First-principles data

Within HSE06, the (010) surface of MgZn4Se4Te in Imm2 (4.1 Å film) is found to have a surface energy of 0.28 J/m2.
A Pb_Cu center in CuO in P42/mmc (25% Pb) was studied in PBEsol+DMFT, where its largest lasting moment of a d shell in the paramagnet equals 0.408 μB and its largest instantaneous moment of a d shell equals 0.908 μB.
A Ni_Ru^× center (next to 1 Ni, 5 Ru and 7 Ta) in Ta5Ru6Ni in Immm (24-atom cell, from the pure elements) was studied in r²SCAN+rVV10, where its defect formation energy equals 0.64 eV.
Within SevenNet-l3i5 (machine-learned potential), a (11-20)-oriented RhCo3Ni2 surface in P3m1 (6.3 Å film) is found to have a surface energy of 2.48 J/m2.
VPd14Ga in P4/mmm was studied in WC, where its density of states within about 0.4 eV of the Fermi level equals 1.147 states/eV per atom.
Within PET-OMAD-S (machine-learned potential), an Y_Au^× center in Y2Rh3Au in R-3m (24-atom cell, from the pure elements) is found to have a defect formation energy of 1.16 eV.
Within PET-MAD-S 1.6 (machine-learned potential), Ga2Al10As3P5Sb4 in Cm is found to have a shear modulus (Hill average) of 36.60 GPa, a Young's modulus (Hill average) of 92.48 GPa, a highest zone-centre vibration of the computed cell of 439.9 cm⁻¹, an energy of mixing from GaAl5As4Sb2 and GaAl5P4Sb2 in the P3m1 structure of 5.726 meV/atom, a Poisson's ratio (Hill average) of 0.263 and a Vickers hardness (empirical estimate) of 5.527 GPa.
Zr3PdNi3As4 in Pm was studied in PBEsol, where its density of states within about 0.4 eV of the Fermi level equals 0.391 states/eV per atom.
RbK2H2F in I4/mmm was studied in PBEsol, where its energy of formation equals -1.04 eV/atom.
Within r²SCAN+D3(BJ), the (001) surface of CaSe2O5 in C2/c (5.4 Å film) is found to have an ionization energy of 6.72 eV.
Within HSE06, a Sc_Ru^× center in ScRu2Ga2 in P4/mbm (30-atom cell) is found to have a density of states within about 0.4 eV of the Fermi level of 0.346 states/eV per atom.
A Te_Se center (next to 3 Y) in La3Y2Se6 in C2/m (1 in 18) was studied in rVV10 (remark: doubtful: it relaxed to a cell whose proportions differ from the given one's by over 8%), where its substitution energy equals 0.81 eV.
Within PET-OMat-S (machine-learned potential), Sc2SbSe in P-6m2 is found to have a bulk modulus of 71 GPa.
A neutral Mo-on-As antisite in Mo2AsP in P-6m2 (36-atom cell, from the pure elements) was studied in N12 (remark: doubtful: it includes the strain energy of another functional's geometry), where its defect formation energy equals 3.84 eV.
Within r2SCAN, a Sb_P center in MgPt5P in P4/mmm (1 in 4) is found to have a substitution energy of 1.56 eV.
Within HSE06, a (100) film of HfAu4Ga (about 7 Å thick ({110} on the underlying tetragonal axes), with Pd for the outermost Au) is found to have a work function of 4.27 eV.
Within r2SCAN, a neutral Zn vacancy (site 5 of 6) in MgZn3S4 in P3m1 (48-atom cell) (remark: doubtful: the moment doesn't fit the electron count, so bands are partly filled on this k-mesh) is found to have a net spin moment of the cell of 1.75 μB and a largest spin moment on one atom of 0.242 μB.
Within PET-MAD-S 1.6 (machine-learned potential), Mg6ZrSc7 in Amm2 is found to have a volume of 23.8 Å³/atom.
a (001)-oriented Pd8AuZn2 surface in C2/m (11.8 Å film) was studied in HSE06 (remark: doubtful: it includes the strain energy of another functional's geometry), where its surface energy equals 1.54 J/m2.
A (010)-oriented surface of bowieite (Rh2S3) (11.9 Å film) was studied in MACE-MPA-0 (machine-learned potential), where its surface energy equals 0.78 J/m2.
Within r²SCAN+SOC, a (001)-oriented CuTa2O6 surface in P-1 (5.9 Å film) (remark: not the ground state) is found to have an ionization energy of 5.62 eV.
A H_O center in anti-CdI2-type Ti2O in P-3m1 (1 in 9) was studied in r2SCAN, where its substitution energy equals 5.20 eV.
Within LDA, Pd5Zn6 in C2/m is found to have a density of states within about 0.4 eV of the Fermi level of 0.300 states/eV per atom.
Within rSCAN, a V_Ni^× center in SrNi2Al9 in P6/mmm (24-atom cell, from the pure elements) (remark: doubtful: it includes the strain energy of another functional's geometry) is found to have a defect formation energy of 2.08 eV.
In2ScAg2Pd in I4/mmm was studied in r2SCAN, where its density of states within about 0.4 eV of the Fermi level equals 0.276 states/eV per atom and its energy of mixing from In2ScPd3 and In2ScAg3 in the P4/mmm structure equals -16.29 meV/atom.
A Mg_Bi center (6-fold site) in Bi3SbO7 in P-1 (1 in 12) was studied in HSE06, where its computed widest gap near the Fermi level equals 2.584 eV, its computed gap between filled and empty levels equals 0.987 eV, its net spin moment of the cell equals 1 μB and its largest spin moment on one atom equals 0.162 μB. As measured, undoped Bi3SbO7 (P-1) has a band gap of 2.71 eV (powder, UV-vis diffuse reflectance).
Sr4Ni4SbAs3N2 in P1 was studied in WC (remark: doubtful: it includes the strain energy of another functional's geometry), where its energy of mixing from Sr2Ni2As2N and Sr2Ni2Sb2N in the C2/m structure equals 10.98 meV/atom.
a (100)-oriented Ca2PtO4 surface in Pbam (8.6 Å film) was studied in HISS+SOC (remark: doubtful: it includes the strain energy of another functional's geometry), where its surface energy equals 2.11 J/m2.
Mo substituting for W (site 4 of 4) in NbW4AlN6 in P3m1 (6.25% Mo) was studied in r2SCAN (remark: doubtful: the cells may differ in a second way, such as a distortion that only some of them made, so their differences needn't come from the stated change), where its density of states within about 0.4 eV of the Fermi level equals 0.546 states/eV per atom.
The (001) surface of CsLiI2 in Immm (8.6 Å film) was studied in r2SCAN, where its ionization energy equals 5.87 eV.
Within mBEEF, a neutral P interstitial in InAl2N2P in Cm (36-atom cell, from the pure elements) (remark: doubtful: it includes the strain energy of another functional's geometry) is found to have a defect formation energy of 3.71 eV.
Within r2SCAN, SrIn2I4 in C2/m is found to have a volume of 44.4 Å³/atom.